DFT results

We ran HSEsol on Cs15AgPd8I16Cl32 (Cm) and found that its calculated band-gap energy is 1.96 eV.

When the (2 1 1) facet of Y-Pd compound YPd (Pm-3m, cubic) is calculated with r2SCAN meta-GGA, the vacuum work function is 3.07 eV.

We ran r²SCAN+rVV10 on Na8(O2)(OH)6 (P-1, triclinic) and found that its STH binding energy is 2.03 eV and its ε_STH − ε_VBM is 4.01 eV.

When clinopyroxene MgGeO3 (C2/c, monoclinic) is calculated with derived from a search for surface states (r²SCAN) (remark: may differ on a face or cut of like energy), the semi-local surface gap normalised to the bulk value, E_g,surf/E_g,bulk is 97 %.

When Ca17PbO18 (P4/mmm) is calculated with an optimally tuned hybrid with spin-orbit coupling, the calculated band-gap energy is 3.39 eV.

When Rh3In6Te (Fmm2) is calculated with r2SCAN meta-GGA, the enthalpy of formation is -0.44 eV per atom.

We ran r²SCAN+rVV10 on NiAs-type CrSb (P63/mmc, hexagonal) and found that its volume is 20.6 Å³ per atom. Measurements on CrSb (P63/mmc) find a volume of 19.88 Å³/atom (diffraction).

When LaRe3O12 (lanthanum rhenium oxide) (P63/m, hexagonal) is calculated with r²SCAN+rVV10, the calculated band-gap energy is 4.60 eV.